Computed values

Task: estimate the PBE+D3 result for Cs₂CuInI₆ (space group #225).
Answer: volume per atom 40.4 Å³/atom

Task: estimate the PBE0@PBE result for zircon (ZrSiO₄) (-0.75% uniaxial strain along [001]).
Answer: calculated minimum direct energy gap 7.959 eV

Task: estimate the rev-vdW-DF2 result for Hf3ZrS5Se3 (space group Cm).
Answer: average electron effective mass 0.54 m_0

Q: What does PBEsol give for MgHg₂CoO₄ (space group #8) (on the lattice of MgCd2CoO4)?
A: The total magnetic moment per atom is 0.00 Bohr magnetons per atom.

Q: What does Buckingham (force field) give for TiO2 (space group P3221) (+1.6% biaxial strain in the (0001) plane)?
A: The strain energy per atom is 1.258 meV per atom and the ⟨σ_∥⟩ (tension positive) is 0.579 GPa.

Task: estimate the PBE result for VNiAg (space group Imm2).
Answer: calculated band gap 0.00 eV

Q: What does PBE+D3(BJ) give for Re₃S₄Cl (space group #2) (-3% biaxial strain in the (001) plane)?
A: The calculated minimum direct energy gap is 1.104 eV.

Task: estimate the PBE result for Cd₃SeTe₂ (space group #164) (at 4.5 GPa).
Answer: electronic DOS in a window of about ±0.2 eV centered on the Fermi energy 0.329 states/eV per atom

Q: What does PBE give for TaO₂F (space group #131) (at 3 GPa) (remark: doubtful)?
A: The average electron effective mass is 0.56 m_0.

Q: What does LDA give for Co₃Pd (space group #44) (remark: doubtful: it includes the strain energy of another functional's geometry)?
A: The ΔH_f is 0.10 eV per atom.

Task: estimate the r2SCANh result for ordered In₀.₈Al₀.₂As (space group #8).
Answer: calculated minimum direct energy gap 1.008 eV

Task: estimate the PBE result for a two-dimensional crystal of ZrTe₂ (+1.5% biaxial strain in its plane).
Answer: work function 4.88 eV

Q: What does GW (G₀W₀@PBE) give for ZrGeO4 (space group Cmmm) (at 4.5 GPa)?
A: The calculated band gap is 2.94 eV.

Q: What does PBEsol give for MgCdZnO₃ (space group #156)?
A: The elastic stiffness constant C33 is 285.2 GPa, the elastic stiffness constant C44 is 61.25 GPa, the ν (Hill average) is 0.318, the longitudinal sound speed in the polycrystalline material is 6.220 km/s, the transverse sound velocity v_t of the polycrystalline aggregate is 3.216 km/s and the Debye temperature derived from elastic moduli is 486.7 K.

Q: What does PBE give for ordered Ga₀.₈Al₀.₂As₀.₂P₀.₂Sb₀.₆ (space group #8) (+3% uniaxial strain along [001])?
A: The volume per atom is 27.2 Å³/atom.

Q: What does WC give for a two-dimensional crystal of GeGaSbTe₄?
A: The electronic DOS in a window of about ±0.2 eV centered on the Fermi energy is 0.391 states/eV per atom.

Task: estimate the r²SCAN result for A15 Cr₃Ge.
Answer: volume per atom 11.7 Å³/atom

Task: estimate the r²SCAN result for rock-salt CrN (space group Fm-3m) (remark: not the ground state).
Answer: electronic DOS in a window of about ±0.2 eV centered on the Fermi energy 0.306 states/eV per atom, ⟨v_F⟩ 2.695 10⁵ m/s, electron spin polarization in an energy window around E_F 73.43 % and highest spin moment of any atom 2.892 μB
Experiment gives it an ordered moment of 2.4 μB (for Cr, in the orthorhombic phase below the Néel point, by neutron diffraction).

Q: What does WC give for ordered PtGe₀.₂₅Si₀.₇₅ (space group #6)?
A: The ΔH_f is -0.63 eV per atom.

Q: What does PBE give for Ti₉Co₂P₄ (space group #127)?
A: The lattice constant a is 11.27 Å and the c-axis lattice parameter is 3.418 Å.

Q: What does PBE give for FePtMn (space group #44) (remark: not the ground state)?
A: The total magnetic moment per atom is 2.24 Bohr magnetons per atom.

Task: estimate the PBEsol result for α-cristobalite SiO₂ (-1% biaxial strain in the (100) plane).
Answer: static dielectric constant ε_0 4.1
In the lab, unstrained SiO2 (cristobalite, P41212) shows a static permittivity of 3.81 (ceramic, microwave frequency).

Task: estimate the PBE0@PBE result for KAgGeF₆ (space group #216) (on the lattice of KAgSiF6).
Answer: calculated minimum direct energy gap 4.921 eV

Q: What does PBE give for rhombohedral GeSe (space group #160)?
A: The volume per atom is 23.8 Å³/atom.
When GeSe (Pnma) is measured, the volume is 22.91 Å³/atom (diffraction).